Compound	Space group	System	Functional	Remark	net magnetic moment μ [Bohr magnetons per atom]	lab value
Eu₂Pt₂NiC₆	Cmmm	-	PBE+U	-	1.25	-
Li₂MgMnPd₄	R3̄m	under biaxial strain of -3.6% in the (0001) plane, other dimensions fixed	DFT-PBE	-	0.55	-
NiRu	P4/mmm	fixed NiFe cell	DFT (LDA)	-	0.00	-
nickel(II) tungstate	Cmmm	FM	DFT-r2SCAN	-	0.31	-
vanadium dioxide	I4/mmm	-	DFT-PBEsol	-	0.32	-
Cr2CoGa	Fm-3m	at 1.5 GPa	DFT-PBE	-	1.47	-
EuPdPtAs2	P4/nmm	-	WC	-	1.36	-
Co₂CuAl	P4/mmm	-	DFT-PBEsol	-	0.31	-
Cr₃Fe₃Ni₂C₂	P4̄m2	-	DFT-PBEsol	doubtful	0.57	-
LiMnO2	Pmmn	+0.5% biaxial strain in the (010) plane	DFT-r2SCAN	-	0.00	-
MoFe2Al	I4/mmm	-1.5% biaxial strain in the (001) plane	DFT-PBE	-	0.00	-
Mn₂SnS₄	Cmmm	+2.4% (001) biaxial strain	WC	-	0.00	-
Fe₂CoPt	Pmm2	under biaxial strain of +1.6% in the (001) plane, other dimensions fixed	DFT-PBE	-	1.99	-
Lu3CoO6	Cmc21	-	PBE+U	-	0.40	-
antiperovskite Co₃GaN	-	-	AM05	-	0.44	-
CrZn₃As₂Cl₂	Cmm2	under +6.75% shear between [010] and [001]	r²SCAN+rVV10	-	0.50	-
SbVSe₄	-	two-dimensional crystal, +1.6% in-plane uniaxial strain perpendicular to the shortest lattice vector	HSEsol	-	0.26	-
Mn6InGaC2	P4/mmm	-	DFT-PBE	-	0.97	-
NiPt	P-6m2	-	DFT (LDA)	-	0.48	Ni0.5Pt0.5 (alloy, Fm-3m): saturation moment per atom = 0.22 μB (average moment per atom)
dicobalt germanide	Pnma	-	LDA (VWN)	-	0.18	-
MnFeCo₆	P4/mmm	-	DFT-PBE	-	1.76	-
IrMn	P4/mmm	uniaxial [110] strain of +3%, laterally clamped	DFT-PBEsol	doubtful	0.55	-
W₂PtReS₈	P3m1	-	DFT (LDA)	-	0.00	-
RbScV₂O₇	P2/c	-	PBE+U	-	0.00	-
MoReTe₄	P6̄m2	-	PW91	-	0.12	-
CdCl2-type nickel(II) chloride	-	-1% (0001) biaxial strain	DFT-HSE06	-	0.67	-
FeCoPtNi	Pmmm	-	LAK	-	1.50	Fe0.25Co0.25Ni0.25Pt0.25 (alloy, Fm-3m): saturation moment per atom = 1.464 μB (magnetization isotherm at 50 K)
CoNiCu	I4mm	-1% (100) biaxial strain	DFT-PBEsol	-	0.72	-
MnZn	Pm3̄m	-	PW91	-	1.49	-
L12 Pt3Mn	Pm-3m	spins ferromagnetic	DFT-PBE	-	1.09	Pt3Mn (Pm-3m): saturation moment per atom = 1.01 μB
CeLaTe₆	-	two-dimensional crystal	DFT-HSE06	-	0.12	-
hexagonal close-packed nickel	-	AFM, alternating (112̄0) planes	DFT-PBE	-	0.00	Ni (fcc, Fm-3m): saturation moment per atom = 0.61 μB (0 K)